First-principles data

Task: estimate the DFT (r2SCAN) result for FeRh14Cu [Amm2].
Answer: calculated band gap 0.00 eV

Task: estimate the DFT (r2SCAN) result for HfNbMnFe [P4mm] (remark: metallic, and in good metals electrons carry most of the heat).
Answer: bulk over shear modulus 2.06, longitudinal sound speed 5.36 km/s, transverse sound speed 2.91 km/s, mean sound speed 3.25 km/s, Debye temperature 394 K and minimum lattice thermal conductivity 1.0 W/(m K)

Task: estimate the DFT (r2SCAN) result for Y2Fe3 [Cmce].
Answer: nearest neighbours (Fe–Fe) 2.45 Å and nearest neighbours (Y–Fe) 2.95 Å

Q: What does DFT (r2SCAN) give for EuPb [P4/mmm]?
A: The volume is 31.2 Å³/atom.
As measured, EuPb (P4/mmm) has a volume of 31.31 Å³/atom (diffraction).

Q: What does DFT (r2SCAN) give for VRhH [P4/mmm]?
A: The states at the Fermi level is 0.41 per eV per atom.

Task: estimate the r2SCAN+rVV10 result for AgInTeS [I2_12_12_1].
Answer: electron density of states mass 0.10 m_e, effective density of conduction states at 300 K 8.4e+17 per cm³, distance to the next conduction band 1.88 eV, hole mass 0.98 m_e, hole density of states mass 1.7 m_e and effective density of valence states at 300 K 5.5e+19 per cm³

Task: estimate the DFT (r2SCAN) result for Au13Si2 [P-1].
Answer: volume 18.1 Å³/atom

Q: What does DFT (r2SCAN) give for Y2Pt4AgGa3 [P-4m2]?
A: The shear modulus is 27.4 GPa, the Young's modulus is 77.0 GPa, the Poisson ratio is 0.41, the density is 11.4 g/cm³, the hydrostatic bulk modulus is 136 GPa and the universal anisotropy index is 1.5.